Simulation summary

Calculations on CuTb₂B₈O₁₆ (space group No. 14) with DFT-r2SCAN yield a nearest-neighbour bond length d(B–O) of 1.34 Å, a nearest-neighbour bond length d(Cu–O) of 1.94 Å and a nearest-neighbour bond length d(Tb–O) of 2.29 Å. With DFT-r2SCAN, we obtain for RuTi₄ (space group No. 166) a formation enthalpy of -0.3 eV per atom. Calculations on Al₃Ru₂ (space group No. 139) with DFT-r2SCAN yield an elastic stiffness C11 of 353 GPa, an elastic stiffness C12 of 128 GPa, an elastic stiffness C13 of 121 GPa, an elastic stiffness C33 of 312 GPa, an elastic stiffness C44 of 127 GPa and an elastic stiffness C66 of 138 GPa. Calculations on Rb6I5 (space group C2/m) with r2SCAN+rVV10 yield a mean Rb Bader volume of 34.5 Å3 and a mean I Bader volume of 66.2 Å3. Calculations on ZrSc₂O (space group No. 65) with DFT-r2SCAN (remark: metallic, and in good metals electrons carry most of the heat) yield a B/G ratio of 1.58, a longitudinal wave velocity of 6.09 km s⁻¹, a shear-wave speed cs of 3.57 km s⁻¹, an average sound velocity of 3.96 km s⁻¹, a characteristic Debye temperature Θ of 451 K and a minimum phonon thermal conductivity of 1.1 W m-1 K-1. With DFT-r2SCAN, we obtain for CaCu4Zn8 (space group I4/mmm) an optical reflectivity R at 450 nm of 66 %, an optical reflectivity R at 550 nm of 73 %, an optical reflectivity R at 633 nm of 77 % and an optical reflectivity R at 650 nm of 78 %. Calculations on TaNb2Sn (space group P4/mmm) with DFT-r2SCAN yield a Vzz(Ta) of 23.5 ×10²¹ V/m², an asymmetry parameter of the electric field gradient at Ta of 0.00, a magnitude of the Ta quadrupole coupling constant of 1800 MHz, a highest Ta NQR frequency of 386 MHz, a Vzz(Nb) of -6.34 ×10²¹ V/m² and an asymmetry parameter of the electric field gradient at Nb of 0.00. Calculations on AuPtRhY (space group No. 47) with DFT-r2SCAN yield an interband ε2 averaged over 800–2500 nm of 19. With DFT-r2SCAN, we obtain for RbBe₂BO₃F₂ (space group No. 167) a volume of 13 Å^3/atom. In the lab, RbBe2BO3F2 (C2) shows a volume of 12.54 Å³/atom (diffraction). Calculations on CuIr₂Rh (space group No. 99) with DFT-r2SCAN yield a Rh 4d partial density of states at the Fermi level per eV per Rh atom of 0.79, an Ir 5d partial density of states at the Fermi level per eV per Ir atom of 0.76 and a Cu 3d partial density of states at the Fermi level per eV per Cu atom of 0.25. With DFT-r2SCAN, we obtain for ZnLaLiAs₂ (space group No. 156) a volume of 22 Å^3/atom. With r2SCAN shifted to the HSE06 gap, we obtain for SrSbF₅ (space group No. 57) a refractive index along the a axis at 589 nm of 1.61, a RI at 589 nm (along b) of 1.61 and a real part of the refractive index for E ∥ c at 589 nm of 1.66. With r2SCAN+rVV10, we obtain for Hg₃Fr₂Ge₂S₈ (space group No. 2) a Vzz(Fr) of -9.21 ×10²¹ V/m², an asymmetry parameter of the electric field gradient at Fr of 0.89, a Vzz(Ge) of 2.31 ×10²¹ V/m², an asymmetry parameter of the electric field gradient at Ge of 0.70, a magnitude of the Ge quadrupole coupling constant of 11.0 MHz and a highest Ge NQR frequency of 1.75 MHz. With r2SCAN+rVV10, we obtain for C₁₈H₂₄N₆NiS₄ (space group No. 5) an energy above the convex hull of 217 meV atom⁻¹, a cohesive energy Ec of 4.58 eV per atom and a crystal density of 1.61 g/cm3. Calculations on GaAlS3 (space group C2/m) with r2SCAN+rVV10 yield a b-axis hole effective mass of 2.4 mₑ, a hole eff. mass (10° from [10−1]) of 4.3 mₑ and a hole eff. mass (22° from [101]) of 14 mₑ. Calculations on Y₂Te₃ (space group No. 12) with r2SCAN+rVV10 shifted to the HSE06 gap yield a n(0) of 2.86, a clamped-ion dielectric permittivity ε(∞) of 8.20, a refractive index at 589 nm of 3.55, a long-wavelength Δn of 0.045, a birefringence (λ = 589 nm) of 0.135 and a direct absorption onset at α = 1 μm⁻¹ of 2.16 eV. Calculations on C₁₉H₁₆N₂O₄ (space group No. 1) with r2SCAN+rVV10 yield a B/G ratio of 2.15, a longitudinal wave velocity of 4.46 km s⁻¹, a shear-wave speed cs of 2.39 km s⁻¹, an average sound velocity of 2.67 km s⁻¹, a characteristic Debye temperature Θ of 382 K and a minimum phonon thermal conductivity of 1.2 W m-1 K-1. Calculations on Ga₂FeTeO₈ (space group No. 65) with r2SCAN+U yield a Te 5s electron count per atom (filled states) of 0.7, a mean energy of the filled tellurium 5s states measured from the Fermi level of -9.89 eV, a Te 5p electron count per atom (filled states) of 1.2, a mean energy of the filled tellurium 5p states measured from the Fermi level of -5.77 eV, an O 2p electron count per atom (filled states) of 5.0 and a mean energy of the filled oxygen 2p states measured from the Fermi level of -2.74 eV. With DFT-r2SCAN, we obtain for UNiRuPt (space group Pmmm) a bulk resistivity times mean free path along the axis where the product is largest of 21.5 ×10⁻¹⁶ Ω m² and a transport spin polarisation of -30 %. With DFT-r2SCAN, we obtain for Li2TlSb (space group Fm-3m) a mean Li Bader volume of 4.0 Å3, a mean Tl Bader volume of 32.9 Å3 and a mean Sb Bader volume of 46.5 Å3. With r2SCAN+rVV10, we obtain for PdPbLi₂Cl₈ (space group No. 2) a formation enthalpy of -1.3 eV per atom. With DFT-r2SCAN, we obtain for ZnCu₂SiSe₄ (space group No. 31) a slope of Eg versus pressure of 61.9 meV/GPa, a theoretical hydrostatic deformation potential of the gap (dE_g/dlnV) of -4.36 eV, a theoretical derivative of the smallest direct gap with respect to ln V of -4.36 eV and an incompressibility K of 70.5 GPa. Calculations on Cs4CaNi3F12 (space group R-3m) with DFT-HSE06 yield a theoretical direct band gap of 6.34 eV. Calculations on Ca₃SbBr₃ (space group No. 221) with r2SCAN+rVV10 yield an effective mass of electrons of 0.52 mₑ. With r2SCAN+rVV10 shifted to the HSE06 gap, we obtain for ReRb₂OCl₅ (space group No. 107) a n(0) of 1.82, a clamped-ion dielectric permittivity ε(∞) of 3.32, a refractive index at 589 nm of 1.87, a long-wavelength Δn of 0.057, a birefringence (λ = 589 nm) of 0.071 and a direct absorption onset at α = 1 μm⁻¹ of 3.96 eV. With r2SCAN+rVV10, we obtain for PuTl₂Br₂Cl₄ (space group No. 12) a hole effective mass at 4° from the a axis of 4.0 mₑ, a b-axis hole effective mass of 8.1 mₑ and a valence-band hole effective mass at an angle of 4° to the reciprocal axis c* of 11 mₑ. Calculations on Zn₄AgLa₂Si₃ (space group No. 115) with DFT-r2SCAN yield a σ_abs/V for a small spherical nanoparticle in water at λ = 400–700 nm of 12 μm²/μm³ and a σ_abs/V for a small spherical nanoparticle in water at λ = 700–1350 nm of 4.4 μm²/μm³. Calculations on InMn₂AgS₄ (space group No. 121) with DFT-r2SCAN yield a Néel temperature of 231 K, a mean-field estimate of the ordering temperature of 361 K, a Weiss temperature of -373 K, a bandwidth of the spin-wave dispersion of 39 meV, a maximum magnon propagation speed of 17 km s⁻¹ and a minimum magnon velocity v_min of 8.7 km s⁻¹. Calculations on SrGe₂B₂O₈ (space group No. 62) with DFT-r2SCAN yield a B/G ratio of 1.80, a longitudinal wave velocity of 6.33 km s⁻¹, a shear-wave speed cs of 3.57 km s⁻¹, an average sound velocity of 3.97 km s⁻¹, a characteristic Debye temperature Θ of 519 K and a minimum phonon thermal conductivity of 1.4 W m-1 K-1. With DFT-r2SCAN, we obtain for ZrHfGe₂ (space group No. 26) a CIELAB lightness of 75, an a* of 2, a b* (CIELAB color) of 4 and a CIE 1976 a,b chroma of 4. With DFT-r2SCAN, we obtain for Ni₂LaAsN (space group No. 63) a D(EF) of 0.70 per eV per atom. Calculations on PdRhB (space group No. 43) with DFT-r2SCAN yield a nearest-neighbour bond length d(Rh–B) of 2.09 Å and a nearest-neighbour bond length d(Pd–B) of 2.21 Å.